Computed values

In experiments on RuAl2 (orthorhombic TiSi2 type, Fddd), the Debye temperature is 520 K (ceramic, from elastic constants, ultrasonic pulse echo). Calculations on orthorhombic RuAl2 (#62) with r2SCAN yield a speed of sound (shear waves, polycrystal) of 3.917 km/s and a θD from elastic constants of 540.9 K.
With PBEsol+U, we obtain for BaRuAsO6 (P312) (remark: not the ground state) a magnetization M of 0.3 μB/atom.
With PBEsol, we obtain for triclinic Tl2SeSO5 (#1) a directionally averaged hole effective mass (harmonic mean) of 1.466 mₑ, a G_VRH of 5.95 GPa, a VRH Young's modulus of 16.09 GPa, a Voigt-Reuss-Hill Poisson ratio ν_VRH of 0.353 and a longitudinal acoustic velocity (polycrystalline average) of 2.108 km/s.
Calculations on orthorhombic Ti2GaGe3 (#38) (+1.6% biaxial strain in the (001) plane) with HSE06 yield a cell volume per atom of 16 Å3/atom.
With LDA, we obtain for Sc2NiBi (Amm2) a density of states within about 0.2 eV of the Fermi energy of 0.642 states/eV per atom and an average electron speed at the Fermi level of 2.741 10⁵ m/s.
With HSE06, we obtain for AgIn4AlSe8 (P-42m) a formation energy of -0.7 eV per atom.
With PBEsol, we obtain for TaNbMo3 (R3m) an elastic modulus C33 of 332.7 GPa, an elastic modulus C44 of 117.3 GPa, an intraband plasma frequency ωp (isotropic average) of 6.800 eV, an unscreened plasma energy in the basal plane of 7.036 eV, a bare c-axis plasma frequency ωp,c of 6.301 eV and a bulk resistivity × MFP, directional mean of 8.385 10⁻¹⁶ Ω m².
Experimentally, Cs2AgScCl6 (Fm-3m) has a = 10.452 Å (elpasolite (cubic K2NaAlF6 type), powder X-ray diffraction). With r2SCAN, we obtain for cubic Cs2AgScCl6 (#225) a volumetric mass density of 3.660 g cm⁻³, an average nearest-neighbor distance ⟨dNN⟩ of 2.763 Å, a lattice parameter along the a axis of 10.46 Å and a mean distance between the scandium site and the 6 closest atoms of 2.499 Å.
With PET-OMat-S (machine-learned potential), we obtain for CdInAsTe (R3m) (remark: without LO-TO splitting) a highest phonon wavenumber at q = 0 (without LO–TO splitting) of 188 1/cm.
With rMS-RPBEl, we obtain for monoclinic ordered In0.75Al0.25P (#6) a cell volume per atom of 25 Å3/atom.
Measurements on ZrO2 (α, monoclinic, P21/c) at ambient pressure find a density of 5.68 g/cm³ (293 K). With r2SCAN, we obtain for rutile-type zirconium oxide (#136) (at 8 GPa) a lattice parameter along the a axis of 4.801 Å, a unit-cell parameter c of 3.238 Å, a volumetric mass density of 5.484 g cm⁻³, an average nearest-neighbor distance ⟨dNN⟩ of 2.073 Å, a shortest center-to-vertex distance in the O coordination polyhedron of 2.073 Å and a distance from O to its farthest first-shell neighbor of 2.090 Å.
With r²SCAN+SOC, we obtain for monoclinic BaSrTiS4 (#11) a cell volume per atom of 27 Å3/atom.
Calculations on orthorhombic Si2Ge3C (#44) with GFN1-xTB (tight binding) yield a cell volume per atom of 19 Å3/atom.
With PBEsol, we obtain for monoclinic Ra4S3O (#12) a direction-averaged optical dielectric constant of 5.208 and a n_avg (long-wavelength limit, mean over directions) of 2.282.
With PBEsol, we obtain for rhombohedral NaNSe3 (#167) a formation energy of 0.2 eV per atom.
With HSE06, we obtain for RbCdClBr2 (P21/m) a theoretical band gap of 4.3 eV.